Calculated properties

- Hf2Zr2S7Se [P3m1]: r2SCAN hole effective mass mh* harmonically averaged over directions 0.329 m₀
- RbCdInCl6 [P312]: AM05 (remark: doubtful) hole effective mass mh* harmonically averaged over directions 6.144 m₀
- CaBi2TiO6 [R3], at 4 GPa: r2SCAN (remark: doubtful) hole effective mass mh* harmonically averaged over directions 2.077 m₀
- C2N2O6Se2 [C2/c]: LDA (remark: doubtful) hole effective mass mh* harmonically averaged over directions 4.963 m₀
- Ga3Al5P7As [R3m], +1.5% (0001) biaxial strain, out-of-plane dimension fixed: r2SCAN hole effective mass mh* harmonically averaged over directions 0.334 m₀, energy relative to the unstrained structure 6.028 meV atom⁻¹, avg. in-plane stress (+ = tension) 3.093 GPa
- AuInGa4Se8 [P-42m]: r2SCAN hole effective mass mh* harmonically averaged over directions 0.840 m₀
- Zn2HgP6F6 [C2/m]: rVV10 (remark: doubtful) hole effective mass mh* harmonically averaged over directions 1.594 m₀
- GdAlH6 [R-3m]: WC hole effective mass mh* harmonically averaged over directions 0.312 m₀, largest single-site spin moment (m_max) 6.919 Bohr magnetons
- Cs2CaSnO4 [P1]: PBEsol (remark: doubtful) hole effective mass mh* harmonically averaged over directions 5.327 m₀
- SrCu2O2 [I41/amd]: optB88-vdW hole effective mass mh* harmonically averaged over directions 0.696 m₀
- CO2 [Pnma]: r2SCAN+D3(BJ) hole effective mass mh* harmonically averaged over directions 3.677 m₀
- NaTlIn2Cl4 [P2/m]: HSE06 (remark: doubtful) hole effective mass mh* harmonically averaged over directions 0.333 m₀
- MgIn2Se2Te2 [C2]: SCAN hole effective mass mh* harmonically averaged over directions 0.303 m₀
- MgGeO3 [P21/m]: optB88-vdW hole effective mass mh* harmonically averaged over directions 3.464 m₀
- BaSrNb4O12 [P2/m], +2.4% biaxial strain in the (100) plane: BEEF-vdW (remark: doubtful) hole effective mass mh* harmonically averaged over directions 1.867 m₀
- brookite (TiO2): r2SCAN hole effective mass mh* harmonically averaged over directions 1.503 m₀; vs measured: TiO2 (anatase, I41/amd): hole mass 0.8 m_e (298 K)
- BaCuSeF [P4/nmm]: LDA hole effective mass mh* harmonically averaged over directions 0.613 m₀
- UBi2O6 [P-3m1], +3% biaxial strain in the (0001) plane: PBEsol+SOC hole effective mass mh* harmonically averaged over directions 1.944 m₀, energy relative to the unstrained structure 17.52 meV atom⁻¹, avg. in-plane stress (+ = tension) 6.573 GPa
- InGaB2P4 [P1]: r2SCAN hole effective mass mh* harmonically averaged over directions 0.244 m₀, energy per atom referenced to the Amm2 atomic arrangement -6.864 meV atom⁻¹
- Cs2SeI6 [Fm-3m]: N12 (remark: doubtful) hole effective mass mh* harmonically averaged over directions 0.899 m₀
- Ca6SO2Br6 [P-31m], constrained to the Ca6SO2Cl6 lattice: r2SCAN+D3(BJ)-ATM hole effective mass mh* harmonically averaged over directions 0.706 m₀
- 3R-MoSe2, uniaxially strained by +1% along [0001]: LAK hole effective mass mh* harmonically averaged over directions 0.980 m₀; vs measured: MoSe2 (P63/mmc): hole mass 0.6 m_e (monolayer, 80 K, micro-ARPES)
- GeClI [Pnma]: rev-vdW-DF2 (remark: doubtful) hole effective mass mh* harmonically averaged over directions 0.690 m₀
- Yb2O2S [P-3m1], at 3 GPa: LAK (remark: 4f levels left out) hole effective mass mh* harmonically averaged over directions 0.996 m₀
- MgZn6Te7 [R3m]: r2SCAN hole effective mass mh* harmonically averaged over directions 0.278 m₀
- Rb3AgH4 [Imm2]: TPSS (remark: doubtful) hole effective mass mh* harmonically averaged over directions 1.262 m₀
- RbPbRhF6 [F-43m], at 2 GPa: LDA hole effective mass mh* harmonically averaged over directions 4.410 m₀
- Mg4CdSe2Te3 [R3m]: PBEsol hole effective mass mh* harmonically averaged over directions 0.430 m₀
- Li5PS [P4/mmm]: vdW-DF3-opt2 hole effective mass mh* harmonically averaged over directions 0.446 m₀
- LaNiO6Cl [P312]: r2SCAN (remark: not the ground state) hole effective mass mh* harmonically averaged over directions 4.175 m₀, isotropic shear modulus μ (Hill approximation) 54.12 GPa, aggregate Young's modulus Y (VRH) 144.6 GPa, C11 247.9 GPa, C12 133.1 GPa, C13 93.03 GPa
- LiAgAlInS4 [I-4]: AM05 hole effective mass mh* harmonically averaged over directions 1.547 m₀
- ScAl3BN5 [Cm], constrained to the GaAl3BN5 lattice: r2SCAN hole effective mass mh* harmonically averaged over directions 1.709 m₀